{"formula": "RuNiCu4", "sg": "No. 123", "xc": "LDA", "electronic DOS in a window of about ±0.2 eV centered on the Fermi energy [states/eV per atom]": 0.668}
{"formula": "KNaMgTe2", "sg": "No. 119", "xc": "WC", "electron effective mass [m_0]": 0.19}
{"formula": "LaGe2NbO8", "sg": "No. 82", "xc": "PET-MAD-S 1.6+D3(BJ) (machine-learned potential)", "volume [Å^3/atom]": 11.3}
{"formula": "CdHgS2", "sg": "P-4m2", "case": "at 4 GPa", "xc": "CHGNet 0.3.0 (machine-learned potential)", "lowest optical phonon frequency at Γ (imaginary shown as negative) [cm^-1]": 22.37}
{"formula": "Ba2LuPO6", "sg": "No. 225", "xc": "r2SCAN", "calculated band gap [eV]": 5.25}
{"formula": "TiPtSe4", "sg": "No. 164", "xc": "HSE06+D3(BJ)", "volume [Å^3/atom]": 20.3}
{"formula": "BaLa2Cu", "sg": "No. 99", "xc": "PBEsol", "electronic DOS in a window of about ±0.2 eV centered on the Fermi energy [states/eV per atom]": 1.216, "mean Fermi velocity ⟨vF⟩ [10⁵ m/s]": 2.984, "shear modulus (VRH average) [GPa]": 15.56, "isotropic Young's modulus in the Voigt–Reuss–Hill (VRH) scheme [GPa]": 38.79, "elastic stiffness constant C11 [GPa]": 53.55, "elastic stiffness constant C12 [GPa]": 10.90}
{"formula": "LaRh2P2", "sg": "No. 139", "xc": "PBEsol", "compression modulus [GPa]": 105}
{"formula": "Y3C2", "sg": "No. 166", "xc": "BEEF-vdW", "remark": "without LO-TO splitting", "top zone-centre optical mode [cm^-1]": 517}
{"formula": "orthorhombic lanthanum yttrium oxide", "sg": "No. 62", "case": "under biaxial strain of +2.4% in the (001) plane, other dimensions fixed", "xc": "r2SCAN+D3(BJ)-ATM", "orientationally averaged electronic relative permittivity εr,∞": 4.215, "long-wavelength refractive index n∞ averaged over polarisation directions": 2.053}
{"formula": "ZrNi2Si2", "sg": "No. 139", "experiment": "volume 13.61 Å³/atom (diffraction)", "xc": "MS1", "volume [Å^3/atom]": 13.5}
{"formula": "Mg4Hg3O7", "sg": "I4/mmm", "xc": "PBEsol", "elastic stiffness constant C33 [GPa]": 133.4, "elastic stiffness constant C44 [GPa]": 14.74, "Poisson's ratio νH in the Hill approximation": 0.389, "longitudinal sound velocity vl (polycrystalline) [km/s]": 4.441, "S-wave velocity of the polycrystalline material [km/s]": 1.895, "θD from the mean sound velocity [K]": 279.0}
{"formula": "TaNbW2C2", "sg": "No. 6", "xc": "PBEsol", "compression modulus [GPa]": 291}
{"formula": "TaAlRu4", "sg": "No. 216", "xc": "r2SCAN", "remark": "without LO-TO splitting", "top zone-centre optical mode [cm^-1]": 354}
{"formula": "NbV2Si6", "sg": "No. 21", "xc": "r2SCAN", "lattice parameter a [angstrom]": 4.657, "unit cell dimension b [angstrom]": 7.990, "c lattice constant [angstrom]": 6.408, "theoretical density [g/cm^3]": 5.060, "mean distance to the closest neighbouring atom [angstrom]": 2.490}
{"formula": "InGa3Sb2As2", "sg": "P3m1", "xc": "HSE06", "remark": "doubtful: it includes the strain energy of another functional's geometry", "enthalpy of formation [eV atom⁻¹]": -0.29}
{"formula": "HgB2C8N8", "sg": "P-3m1", "xc": "r2SCAN+D3(BJ)", "volume [Å^3/atom]": 16.4}
{"formula": "Ti3Cu4", "sg": "I4/mmm", "case": "-2% biaxial strain in the (001) plane", "xc": "PET-OMat-S (machine-learned potential)", "lowest optical phonon frequency at Γ (imaginary shown as negative) [cm^-1]": 113.0}
{"formula": "Au3AsSe4", "sg": "P-43m", "xc": "TASK", "electronic DOS in a window of about ±0.2 eV centered on the Fermi energy [states/eV per atom]": 0.484}
{"formula": "wolframite indium niobate", "case": "[100], [010] shear strain component = +3%", "xc": "PBEsol", "strain-induced change in total energy [meV per atom]": 1.972, "shear stress τ [GPa]": 1.752}
{"formula": "ScCdPd4", "sg": "F-43m", "xc": "mBEEF", "electronic DOS in a window of about ±0.2 eV centered on the Fermi energy [states/eV per atom]": 0.386}
{"formula": "ZnPbF6", "sg": "No. 148", "case": "[1-100] axis strained uniaxially by +3%", "xc": "r2SCAN", "remark": "without LO-TO splitting", "top zone-centre optical mode [cm^-1]": 546}
{"formula": "SnSi2", "sg": "I-4m2", "case": "+2% biaxial strain in the (001) plane", "xc": "evGW0@r2SCAN", "calculated band gap [eV]": 0.57}
{"formula": "Hf3As4", "sg": "I-43d", "xc": "MS1", "enthalpy of formation [eV atom⁻¹]": -0.82}
{"formula": "Sr2AuAs", "sg": "No. 166", "xc": "PBEsol on HSE06 bands + spin-orbit coupling", "orientation-averaged electron mobility at room temperature [cm2/V·s]": 213.8, "basal-plane electron mobility at room temperature [cm2/V·s]": 176.3, "electron mobility μe in the c direction at room temperature [cm2/V·s]": 288.7}
{"formula": "PdMg5", "sg": "No. 189", "xc": "LDA", "enthalpy of formation [eV atom⁻¹]": -0.23}
{"formula": "Mg2HgZn5S8", "sg": "No. 156", "xc": "SG4", "enthalpy of formation [eV atom⁻¹]": -0.79}
{"formula": "GaAl2As2Sb", "sg": "I-4m2", "case": "at 6 GPa", "xc": "PET-OMat-S (machine-learned potential)", "volume [Å^3/atom]": 23.7}
{"formula": "Sr2La2O2S3", "sg": "C2/m", "xc": "r2SCAN", "enthalpy of formation [eV atom⁻¹]": -2.86}
{"formula": "ordered Mg0.75Cd0.25S", "sg": "No. 115", "xc": "PBEsol", "volume [Å^3/atom]": 23.0}
{"formula": "Bi2O2Te (bismuth oxytelluride)", "sg": "No. 139", "xc": "MACE-MPA-0 (machine-learned potential)", "volume [Å^3/atom]": 20.6}
{"formula": "KY2FeO6", "sg": "No. 148", "xc": "PBEsol", "theoretical density [g/cm^3]": 4.449, "mean distance to the closest neighbouring atom [angstrom]": 2.004, "lattice parameter a [angstrom]": 5.886, "c lattice constant [angstrom]": 13.76, "⟨d⟩ from the Y site to its 6 NNs [angstrom]": 2.263}